Ti₂MnPtC (P4/mmm) by r²SCAN -> plasma frequency 3.32 eV, root-mean-square Fermi velocity 2.63 ×10⁵ m/s, ρ0λ product 14.2 ×10⁻¹⁶ Ω m², minimum plasma energy ħω_p 1.66 eV, largest principal value of ωp 3.89 eV, best-axis ρλ 10.7 ×10⁻¹⁶ Ω m²
CuZnGe₂O₆ (C2/c) by r²SCAN -> m*_DOS (electrons) 8.1 mₑ, conduction-band effective DOS at 300 K 5.8e+20 cm⁻³, gap to the next-higher conduction band in the same spin channel 1.15 eV, hole effective mass mh* 4.6 mₑ, mh* (DOS) 5.1 mₑ, hole effective density of states (Nv) at 300 K 2.9e+20 cm⁻³
CaZr₂Ni₉ (R3̄m) by r²SCAN -> zirconium 4d occupation number per atom 3.2, mean energy of the filled zirconium 4d states measured from the Fermi level -2.78 eV, nickel 3d occupation number per atom 8.9, mean energy of the filled nickel 3d states measured from the Fermi level -2.07 eV
Sr₈Pd₃In₄N₅ (Immm) by r²SCAN -> plasma frequency 2.78 eV, root-mean-square Fermi velocity 3.87 ×10⁵ m/s, ρ0λ product 34.5 ×10⁻¹⁶ Ω m², minimum plasma energy ħω_p 0.63 eV, largest principal value of ωp 4.68 eV, best-axis ρλ 13.5 ×10⁻¹⁶ Ω m²
ZrFe₅ (P6/mmm) by r²SCAN -> formation energy -0.03 eV/atom
Ir(SH)S (R3m) by r²SCAN+rVV10 -> m* of holes parallel to the (001) plane 0.89 mₑ, hole mass parallel to the c-axis 1.4 mₑ
La₃Ag₂ (P4/mmm) by r²SCAN -> Fermi-level density of states 0.91 per eV per atom
PbIn₂Br₆ (R3) by r²SCAN+rVV10 shifted to the HSE06 gap -> direct absorption edge (α = 1 μm⁻¹) 3.24 eV, calculated absorption onset relative to the band gap 0.54 eV, direct absorption edge (α = 10 μm⁻¹) 4.24 eV, α_dir(589 nm) 0.00 per μm, ideal solar conversion efficiency of a 0.5 micron thick PV cell without phonon-assisted absorption 1.8 %
KVO₃ (Pbcm) by r²SCAN -> calculated direct band gap 3.45 eV [lab value: band gap 3.1 eV (powder, 295 K, diffuse reflectance)]
Sr₃Ca₂Si₂N₆ (C2/c) by HSE06 -> calculated direct band gap 3.03 eV, calculated Eg (with SOC) 2.86 eV
EuIr₂Ge₂ (I4/mmm) by r²SCAN -> C11 249 GPa, C12 92.6 GPa, C13 71.5 GPa, C33 175 GPa, C44 77.1 GPa, C66 106 GPa
LiGd(CO₃)₂ (C2/c) by r²SCAN -> oxygen 2p occupation number per atom 4.8, oxygen 2p band centre (filled states only, valence band top at zero) -3.23 eV
Cr₃Ir₅ (Cmmm) by r²SCAN -> net magnetization 0.08 Bohr magnetons per atom
TiFeRh6 (P4/mmm) by r²SCAN -> Ti 3d partial density of states at the Fermi level per eV per Ti atom 0.50, Fe 3d partial density of states at the Fermi level per eV per Fe atom 0.52, Rh 4d partial density of states at the Fermi level per eV per Rh atom 0.69
RbFeIrO₆ (C2) by r²SCAN+U shifted to the HSE06 gap -> refractive index at 589 nm for light polarized at 15° to a 2.33, n(589 nm) at 18° from c 2.47, refractive index at 589 nm for light polarized along b 3.39
Pb₂SiO₄ (P1̄) by r²SCAN -> C24 2.9 GPa, C25 -3.0 GPa, C26 -1.5 GPa, C34 -5.0 GPa, C35 -10.7 GPa, C36 -8.6 GPa
Ca₂Al₂Sn₂O₉ (Pbcn) by r²SCAN -> electron effective mass along the a axis 0.39 mₑ, effective mass of electrons along the crystallographic b axis 0.39 mₑ, electron effective mass along c 0.45 mₑ
K₂YPaSe₄ (P2/m) by r²SCAN+rVV10 -> Bader volume averaged over K sites 21.1 Å³, Bader volume averaged over Y sites 15.6 Å³, Bader volume averaged over Pa sites 23.1 Å³, Bader volume averaged over Se sites 37.7 Å³
LiMgHf₂Rh₄ (R3̄m) by r²SCAN -> hafnium 5d occupation number per atom 2.9, mean energy of the filled hafnium 5d states measured from the Fermi level -2.93 eV, rhodium 4d occupation number per atom 8.5, mean energy of the filled rhodium 4d states measured from the Fermi level -2.65 eV
MoN (Pm3̄m) by r²SCAN -> real relative permittivity (n² − k²) at 633 nm -1.0, imaginary permittivity ε″ at 633 nm 28
ScPdGa (Pnma) by r²SCAN -> C11 118 GPa, C12 80.2 GPa, C13 94.6 GPa, C22 213 GPa, C23 108 GPa, C33 200 GPa
Sr₃Sn₂As₄ (P2₁/c) by r²SCAN+rVV10 -> atomic volume 29.5 A^3/atom
C₂₀H₃₈N₂O₈ (P1̄) by r²SCAN+rVV10 shifted to the HSE06 gap -> direct absorption edge (α = 1 μm⁻¹) 6.39 eV, calculated absorption onset relative to the band gap 0.07 eV, direct absorption edge (α = 10 μm⁻¹) 6.48 eV, α_dir(589 nm) 0.00 per μm, ideal solar conversion efficiency of a 0.5 micron thick PV cell without phonon-assisted absorption 0.0 %
Zr₂FeAl₃ (P6₃/mmc) by r²SCAN -> NN Fe–Al separation 2.61 Å, NN Zr–Al separation 3.03 Å